{"compound": "NbO2(ClO2)", "space_group": "Pc", "method": "r2SCAN+rVV10", "mass per unit volume [g/cm3]": 3.64, "decomposition energy (negative if stable) [meV per atom]": 227, "cohesion energy [eV atom⁻¹]": 4.78}
{"compound": "RbSH", "space_group": "P4/nmm", "method": "a fit to the RPA's screening (on r2SCAN's bands)", "inverse screening length μ [Å⁻¹]": 1.23}
{"compound": "monoclinic zirconium oxide", "method": "vdW-DF3-opt2", "V/N [Å3/atom]": 11.8, "measured": "volume = 11.72 Å³/atom (diffraction)"}
{"compound": "Rb2Cr3Se4", "space_group": "Cm", "method": "r2SCAN+rVV10", "remark": "or more", "largest principal effective mass of holes [m_e]": 50}
{"compound": "Pd₂In₃", "space_group": "No. 164", "method": "r2SCAN+rVV10, from the Fermi surface", "mean plasma energy ħω_p [eV]": 5.82}
{"compound": "RhI₂Cl", "space_group": "No. 36", "method": "r2SCAN+rVV10", "heat of formation [eV atom⁻¹]": -0.54}
{"compound": "KCuThSe₃", "space_group": "No. 63", "method": "r²SCAN", "static dielectric constant": 11.9}
{"compound": "NbS₂I₂", "space_group": "No. 2", "method": "r2SCAN+rVV10, averaged at 300 K", "mean hole effective mass m_h* [m_e]": 2.16}
{"compound": "ZrTc₂", "space_group": "No. 227", "method": "GGA-PBEsol", "magnetic moment [Bohr magnetons per atom]": 0.00}
{"compound": "LiV2ReO9", "space_group": "P2", "method": "r²SCAN", "remark": "without LO-TO splitting", "highest Γ-point phonon frequency [1/cm]": 1051}
{"compound": "Ag₃GeS₃Cl", "space_group": "No. 4", "method": "r2SCAN+rVV10", "magnetic moment [Bohr magnetons per atom]": 0.00}
{"compound": "DyMgPb", "space_group": "No. 139", "method": "PET-OMat", "temperature derivative of pressure at constant volume and 300 K from a machine-learned interatomic potential [MPa/K]": 2.23}
{"compound": "VIrSn₄", "space_group": "No. 140", "method": "GGA-PBEsol", "V/N [Å3/atom]": 20.5}
{"compound": "příbramite (CuSbSe2)", "space_group": "Pnma", "method": "r2SCAN+D4", "magnetic moment [Bohr magnetons per atom]": 0.00}
{"compound": "InZrS2", "space_group": "P63/mmc", "method": "r²SCAN", "mass per unit volume [g/cm3]": 4.52, "cohesion energy [eV atom⁻¹]": 4.82, "DOS at the Fermi level [per eV per atom]": 0.439}
{"compound": "AcTc4Ge2", "space_group": "Cmmm", "method": "linear response in PBEsol", "electron-phonon coupling parameter λ_el-ph": 0.47}
{"compound": "LiRaCl₃", "space_group": "No. 127", "method": "r²SCAN", "static dielectric constant": 17.6}
{"compound": "InSeI", "space_group": "P3m1", "method": "r²SCAN", "largest principal effective mass of holes [m_e]": 8.64, "splitting between the top two valence bands at the VBM [eV]": 0.00, "minimum interband spacing to the next-higher band over near-edge electron states [eV]": 4.02, "minimum VB1–VB2 splitting over states near the VBM [eV]": 0.00, "electron effective mass averaged in the layer plane from r2SCAN [m_e]": 0.18}
{"compound": "YbCu₂Al₂", "space_group": "No. 139", "method": "r²SCAN", "V/N [Å3/atom]": 17.1}
{"compound": "ScNb₂B₆", "space_group": "No. 191", "method": "r²SCAN", "r2SCAN resistivity of a square wire of width 8 nm at 300 K [μΩ-cm]": 19.7}
{"compound": "Mg₂CdIn", "space_group": "No. 139", "method": "r²SCAN", "V/N [Å3/atom]": 21.9}
{"compound": "Sn₂IF₃", "space_group": "No. 20", "method": "G0W0 with spin-orbit coupling", "calculated VBM–CBM gap [eV]": 4.04}
{"compound": "Mg₂Pt", "space_group": "No. 225", "method": "r2SCAN+rVV10", "V/N [Å3/atom]": 19.9}
{"compound": "CaCdGe₂N₄", "space_group": "No. 82", "method": "HSE", "V/N [Å3/atom]": 13.2}